First-principles data

Within HSE06, a random alloy of SrV0.25Ge0.75O3 [Pm-3m] is found to have a calculated energy band gap of 2.45 eV. Within HSE06, a configurationally random alloy of ZnSn0.375Ge0.625As2 [No. 122] is found to have a calculated energy band gap of 0.93 eV. A configurationally random alloy of Cd0.75Zn0.25S [No. 186] was studied in HSE06, where its calculated energy band gap equals 2.43 eV. GdAlO3 [No. 167] was studied in r2SCAN, where its calculated energy band gap equals 4.53 eV. As measured, GdAlO3 (Pnma) has an optical gap of 7.08 eV (host exciton energy).